monazite-type yttrium phosphate; r²SCAN; mean atomic volume: 11.3 Å³ per atom [experiment: YPO4 (I41/amd): volume = 11.94 Å³/atom (diffraction)]
Sc2Ti3Si4 in Pnma, No. 62; LDA; mean atomic volume: 15.6 Å³ per atom
ZnHfO3 in R-3c, No. 167; HSE; mean atomic volume: 11.9 Å³ per atom
CsSrMnCrN4 in Pbcm; r²SCAN; mean atomic volume: 16.8 Å³ per atom
Y2NiOs3Si4 in P-4m2, No. 115; r²SCAN; mean atomic volume: 16.2 Å³ per atom
cubic barium stannate; HSE; mean atomic volume: 14.0 Å³ per atom [experiment: volume = 13.87 Å³/atom (diffraction)]
Hg3Zn2Be5Te10 in C222, No. 21; r²SCAN; mean atomic volume: 27.1 Å³ per atom
Ca3La2Ge5 in Cmcm, No. 63; r²SCAN; mean atomic volume: 25.7 Å³ per atom